Within GGA-PBEsol, K2RbCl3 (110) (space group #139) (9.5 Å thick) is found to have a mean NN distance of 3.123 Å, a vertical distance between the film's topmost and bottommost nuclei of 6.520 Å and a shortest interatomic distance of 3.083 Å. Within HSE06@PBE, a 2D form of Sn2SSe (space group #38) (layer count 1) (remark: doubtful) is found to have a calculated minimum direct band gap of 1.584 eV. A 2D form of CdCl2-type cobalt chloride (2 ML) was studied in HSE06 (remark: doubtful: the differences between the cells may be largely numerical noise or rounding), where its calculated VBM–CBM gap equals 3.99 eV. In experiments on CoCl2 (R-3m), the band gap is 3.9 eV (film, 1 layer, scanning tunnelling spectroscopy at low temperature). V_Cs^× in Cs2FCl (space group #166) (biaxial ε_∥ = -1.2%, (0001) plane in the ordered lattice's basis, cell size 28 atoms, μ_i at pure-element values) was studied in GGA-PBEsol, where its formation energy E_f equals 4.97 eV. InGaNAs (11-20) (space group #156) (5.6 Å thick) was studied in LDA, where its calculated minimum direct band gap equals 0.632 eV. Within HSE06, the (11-20) surface of B2NP (space group R3m) (8.7 Å film) is found to have an IP of 5.25 eV. The (110) surface of B2 AlPd (space group Pm-3m) (4.3 Å film) was studied in GGA-PBE (remark: doubtful: it includes the strain energy of another functional's geometry), where its surface energy γ equals 1.16 J/m². Within PET-OMat-S+D3(BJ) (machine-learned potential), Zn2SeTe (11-20) (space group #160) (4.1 Å thick) is found to have a surface energy γ of 0.39 J/m². Within GGA-PBE, Pb_Pt in L10 PtPd (25% Pb-doped, under -0.5% (001) epitaxial strain) (remark: doubtful) is found to have an electronic DOS in a window of about ±0.4 eV centered on the Fermi energy of 0.976 states/eV per atom. Within PET-MAD-S 1.6 (machine-learned potential), Cd8Zn4Se3S5Te4 (space group #1) is found to have a bulk modulus B of 51 GPa. Within r²SCAN, Pb4C3Ge (space group #115) is found to have a lattice parameter a of 3.871 Å and a lattice parameter c of 11.64 Å. Within GGA-PBE, the (101) surface of Na2Zn (space group I4/mcm) (4.5 Å film) is found to have an electronic DOS in a window of about ±0.2 eV centered on the Fermi energy of 0.454 states/eV per atom. Within SevenNet-l3i5 (machine-learned potential), Cl substituting for Se (next to 3 W) in TaWSe4 (space group P-6m2) (under +0.5% of biaxial strain in the (0001) plane, 1 in 16) (remark: doubtful: it includes the strain energy of another functional's geometry) is found to have a substitution energy E_sub of 0.31 eV. Within LDA, a sheet of ZrPtS2Se2 (space group Pm) (2 layers) (remark: doubtful) is found to have a CBM depth below vacuum of 5.07 eV. Sc2Nb2Al3GaSb4 (space group #8) was studied in GGA-PBE, where its electronic DOS in a window of about ±0.4 eV centered on the Fermi energy equals 0.422 states/eV per atom. Within PBE+D3(BJ), a 2D form of TaMoSe4 (space group #8) (layer count 1) is found to have a formation energy from the elements of -0.61 eV atom⁻¹. The (010) surface of Ca2SnGe (space group Amm2) (4.7 Å film) was studied in PET-OMat-S (machine-learned potential), where its surface energy γ equals 0.70 J/m². ZrTi4N5 (001) (space group #71) (7.6 Å thick) was studied in r²SCAN, where its work function Φ equals 2.86 eV. Within r²SCAN, a neutral H interstitial in Au2O3 (space group Fdd2) (30-atom cell) is found to have a displacement d_max of the most displaced host atom of 0.122 Å. Within PET-OMAD-S (machine-learned potential), orthorhombic copper(II) sulfide is found to have a volume per atom of 16.2 Å3/atom. In the lab, it shows a volume of 16.71 Å³/atom (8 K, diffraction). Within GGA-PBEsol, a (10-10)-oriented slab of lanthanum (thickness ≈ 10 Å) is found to have a calculated VBM–CBM gap of 0.00 eV. Within r²SCAN, V_Mo^× in TaMoC2 (space group #187) (36-atom simulation cell) is found to have an average nearest-neighbor outward relaxation at the defect site of 0.175 Å and a displacement d_max of the most displaced host atom of 0.198 Å. CdZn2SSe2 (11-20) (space group #156) (4.0 Å thick) was studied in GGA-PBEsol, where its mean NN distance equals 2.341 Å, its vertical distance between the film's topmost and bottommost nuclei equals 2.443 Å and its shortest interatomic distance equals 2.258 Å. A neutral In vacancy in Ge2InSbTe5 (space group P3m1) (36-atom cell) was studied in rVV10, where its average nearest-neighbor outward relaxation at the defect site equals -0.076 Å and its displacement d_max of the most displaced host atom equals 0.492 Å.